Computed values

Within DFT-PBEsol, TaVN2 (space group P-6) (remark: without LO-TO splitting) is found to have a highest optical phonon frequency at Γ of 737 cm^-1.
Within r2SCAN+D3(BJ), Ga5Al3TeSe7 (space group P3m1, no. 156) (remark: without LO-TO splitting) is found to have a highest optical phonon frequency at Γ of 459 cm^-1.
Cd2Hg3Te5 (space group R3m) (-3% biaxial strain in the (0001) plane, other dimensions held) was studied in SevenNet-l3i5 (machine-learned potential) (remark: without LO-TO splitting), where its highest optical phonon frequency at Γ equals 149 cm^-1.
the manganese iridium telluride MnIrTe (space group F-43m, no. 216) was studied in optB88-vdW (remark: without LO-TO splitting), where its highest optical phonon frequency at Γ equals 163 cm^-1.
Mg3SnS4 (space group P4/mmm) (+1.8% shear strain between [100] and [001]) was studied in CHGNet 0.3.0 (machine-learned potential) (remark: without LO-TO splitting), where its highest optical phonon frequency at Γ equals 280 cm^-1.
stannite-type Cu2CdSiTe4 was studied in DFT (LDA) (remark: without LO-TO splitting), where its highest optical phonon frequency at Γ equals 360 cm^-1.
intermetallic Mg4YSc3Ir2 (space group Amm2, no. 38) ((010)-plane biaxial strain: -2.25%) was studied in DFT-PBEsol (remark: without LO-TO splitting), where its highest optical phonon frequency at Γ equals 268 cm^-1.
Measurements on SbPO4 (monoclinic layered, P21/m) find a highest zone-centre phonon of 1053 cm⁻¹ (powder, 300 K, Raman scattering). Within DFT-PBEsol, SbPO4 (space group Cmcm, no. 63) (remark: without LO-TO splitting) is found to have a highest optical phonon frequency at Γ of 1026 cm^-1.
β-Al2TiO5 (space group Cmcm, no. 63) (+1.5% biaxial strain parallel to (100), zero out-of-plane strain) was studied in DFT-PBEsol (remark: without LO-TO splitting), where its highest optical phonon frequency at Γ equals 839 cm^-1.
Ga2AlPAs2 (space group Cm, no. 8) was studied in DFT-r2SCAN (remark: without LO-TO splitting), where its highest optical phonon frequency at Γ equals 421 cm^-1.
Sn2SSeTe2 (space group C2, no. 5) was studied in DFT-PBEsol (remark: without LO-TO splitting), where its highest optical phonon frequency at Γ equals 294 cm^-1.
SnHg2MgTe4 (space group I-4) was studied in DFT-HSE06 (remark: without LO-TO splitting), where its highest optical phonon frequency at Γ equals 225 cm^-1.
Within DFT-PBEsol, MgHg5Se2Te4 (space group Cm) (at 2 GPa) (remark: without LO-TO splitting) is found to have a highest optical phonon frequency at Γ of 284 cm^-1.
Experimentally, In3P2Sb (alloy, F-43m) has a highest zone-centre phonon of 295 cm⁻¹ (film, room-temperature Raman scattering). Within PET-OMAD-S (machine-learned potential), In3P2Sb (space group I-4m2, no. 119) (remark: without LO-TO splitting) is found to have a highest optical phonon frequency at Γ of 298 cm^-1.
Experiment gives SiC (3C (zinc blende), F-43m) a highest zone-centre phonon of 797.5 cm⁻¹ (292 K, FTIR reflectance). Within DFT-PBEsol, SiC (space group Imm2, no. 44) (remark: without LO-TO splitting) is found to have a highest optical phonon frequency at Γ of 910 cm^-1.
Within PET-OMat-S (machine-learned potential), intermetallic NbAgCo4 (space group F-43m, no. 216) (remark: without LO-TO splitting) is found to have a highest optical phonon frequency at Γ of 340 cm^-1.
Zr4NiCu (space group Cmmm) was studied in MACE-MPA-0 (machine-learned potential) (remark: without LO-TO splitting), where its highest optical phonon frequency at Γ equals 196 cm^-1.
intermetallic Sr3AlIn2 (space group P4/mmm, no. 123) was studied in PET-OMat-S (machine-learned potential) (remark: without LO-TO splitting), where its highest optical phonon frequency at Γ equals 169 cm^-1.
Within DFT-HSE06, InGeSb2 (space group R-3m, no. 166) (lattice fixed to that of InSnSb2) (remark: without LO-TO splitting) is found to have a highest optical phonon frequency at Γ of 114 cm^-1.
Within MACE-MPA-0 (machine-learned potential), Ti2TaW2N5 (space group P3m1) (remark: without LO-TO splitting) is found to have a highest optical phonon frequency at Γ of 546 cm^-1.
intermetallic LaPt4Al3 (space group R-3m, no. 166) ((11-20)-plane biaxial strain: +1.5%) was studied in DFT-r2SCAN (remark: without LO-TO splitting), where its highest optical phonon frequency at Γ equals 333 cm^-1.
Mg2Cd3S4Se (space group Imm2, no. 44) (+1.5% biaxial strain parallel to (001), zero out-of-plane strain) was studied in DFT-PBEsol (remark: without LO-TO splitting), where its highest optical phonon frequency at Γ equals 350 cm^-1.
Within PET-OMat-S (machine-learned potential), ZrNbGa2Sb2 (space group P4mm) (remark: without LO-TO splitting) is found to have a highest optical phonon frequency at Γ of 207 cm^-1.
VN2S6 (space group R3) (+0.75% biaxial strain in the (0001) plane) was studied in r2SCAN+D3(BJ) (remark: without LO-TO splitting), where its highest optical phonon frequency at Γ equals 762 cm^-1.